Computed values

| compound | space group | functional | K_0 [GPa] | lab value |
|---|---|---|---|---|
| SrPdSi | P213 | DFT-r2SCAN | 75 | - |
| Ti3NbO8 | P2/m | DFT-r2SCAN | 222 | - |
| RbKBa5MgFe4W2O19 | P63mc | DFT-r2SCAN | 108 | - |
| Al7O2F17 | C2/c | DFT-r2SCAN | 45 | - |
| Y3ScO6 | Ia-3 | DFT-r2SCAN | 153 | - |
| CuTiNbO5 | P21 | DFT-r2SCAN | 73 | - |
| Mn3Ir8PtB4 | R3m | DFT-r2SCAN | 257 | - |
| Tl2Hg2Cd4Te7 | Cm | r2SCAN+rVV10 | 37 | - |
| LiLaO2 | P4/mmm | DFT-r2SCAN | 133 | - |
| SnO | P21/c | r2SCAN+rVV10 | 23 | SnO (P4/nmm): bulk modulus 35 GPa (powder, energy-dispersive X-ray diffraction under pressure) |
| TbFe4Ge2 | P42/mnm | DFT-r2SCAN | 126 | - |
| Au2GeP2 | I41md | DFT-r2SCAN | 93 | - |
| Fe4Ga2O9 | P-3c1 | DFT-r2SCAN | 219 | - |
| γ-MnO(OH) | P21/c | r2SCAN+U | 109 | bulk modulus 86 GPa (powder, synchrotron X-ray diffraction in a diamond anvil cell to 12.7 GPa) |
| KMgAlIrO6 | P312 | r2SCAN+rVV10 | 64 | - |
| VOF | P2/m | r2SCAN+U | 166 | - |
| Ti6CN3 | P21/m | DFT-r2SCAN | 214 | - |
| MgVO2 | P21/c | DFT-r2SCAN | 166 | - |
| Hf3Ta2InGaSi | P21/m | DFT-r2SCAN | 153 | - |
| Tm2OsTe | P63/mmc | DFT-PBEsol | 86 | - |
| Ti8Fe16AlSi7 | Fm-3m | DFT-r2SCAN | 246 | - |
| MnTiO4 | Pmn21 | r2SCAN+U | 237 | - |
| ThTe2 | Pnma | DFT-PBEsol | 70 | - |
| Ba3Cd2Sc2As2O5 | I4/mmm | DFT-r2SCAN | 80 | - |
| Co2PdBi2 | I4/mmm | DFT-r2SCAN | 101 | - |
| Ca3La2MgTa2O12 | P1 | DFT-r2SCAN | 145 | - |
| ScOs2As | Fm-3m | r2SCAN+rVV10 | 227 | - |
| Tm5ZrMnCo9Si2 | R3m | DFT-r2SCAN | 122 | - |
| TaVFe2SnSb | P-4m2 | DFT-r2SCAN | 113 | - |
| Mn4NiIr2Ga | I-4m2 | DFT-r2SCAN | 165 | - |
| ScCoPdSn | P4/nmm | DFT-r2SCAN | 132 | - |
| antiperovskite Lu3AlC | Pm-3m | DFT-r2SCAN | 95 | - |